Calculated properties

compound; space group; case; method; remark; result; measured
Li8Ge; I4/mmm; -; HSE06 hybrid DFT; -; density of states within about 0.2 eV of the Fermi level 0.251 states/eV per atom; -
In3Al2N3As2; Cm; -; rSCAN; -; density of states within about 0.2 eV of the Fermi level 0.053 states/eV per atom; -
InB4P3N2; R3m; -; rev-vdW-DF2; -; density of states within about 0.2 eV of the Fermi level 0.129 states/eV per atom; -
NbMoIr6; P-6m2; ε = +2.4% along [1-100], all other strain components zero; r2SCAN meta-GGA; doubtful: the average over energy may be far from the value at the Fermi level itself, and can even change the other way; density of states within about 0.2 eV of the Fermi level 0.479 states/eV per atom; -
Co2NiAl5; I4mm; -; DFT (PBEsol); -; density of states within about 0.2 eV of the Fermi level 0.534 states/eV per atom; -
L10 CoPt; -; biaxial ε∥ = -2.25%, (001) plane; HSE06 hybrid DFT; -; "density of states within about 0.2 eV of the Fermi level 0.390 states/eV per atom; spin polarisation near the Fermi level -44.43 %; largest spin moment on one atom 2.283 μB"; CoPt (P4/mmm): ordered moment 1.7 μB (for Co, on a powder)
FePt4Pd3; I4/mmm; -; revTPSS; -; "density of states within about 0.2 eV of the Fermi level 1.047 states/eV per atom; spin polarisation near the Fermi level -9.55 %; largest spin moment on one atom 3.286 μB"; -
V6C3N; R3; -; r2SCAN-L; -; density of states within about 0.2 eV of the Fermi level 0.666 states/eV per atom; -
Ni2AgCu5; C2/m; +2% uniaxial strain along [001]; DFT (PBEsol); -; "density of states within about 0.2 eV of the Fermi level 0.559 states/eV per atom; largest spin moment on one atom 0.000 μB; energy relative to the unstrained cell 2.385 meV/atom; uniaxial stress, positive in tension 3.348 GPa"; -
Co2PtPd; P4/mmm; -0.5% [001] uniaxial strain; HSE06 hybrid DFT; -; "density of states within about 0.2 eV of the Fermi level 0.452 states/eV per atom; spin polarisation near the Fermi level -53.60 %; largest spin moment on one atom 2.380 μB"; -
Ge2TeSe6; C2/m; biaxial ε∥ = -0.8%, (010) plane; HSE06 hybrid DFT; -; density of states within about 0.2 eV of the Fermi level 0.078 states/eV per atom; -
Rh2NiSe6; C2/m; -; DFT (PBEsol); -; density of states within about 0.2 eV of the Fermi level 0.418 states/eV per atom; -
PtTa2S4Se2; C2/m; -; DFT-LDA; -; density of states within about 0.2 eV of the Fermi level 0.151 states/eV per atom; -
ZrTaSe2Te2; P-3m1; at 0.5 GPa; OFR2; -; density of states within about 0.2 eV of the Fermi level 0.478 states/eV per atom; -
Y2WMoSi2C; Cm; +2% [001] uniaxial strain; HSE06 hybrid DFT; -; density of states within about 0.2 eV of the Fermi level 0.150 states/eV per atom; -
Mg2In3; R-3m; -; optB88-vdW; -; density of states within about 0.2 eV of the Fermi level 0.366 states/eV per atom; -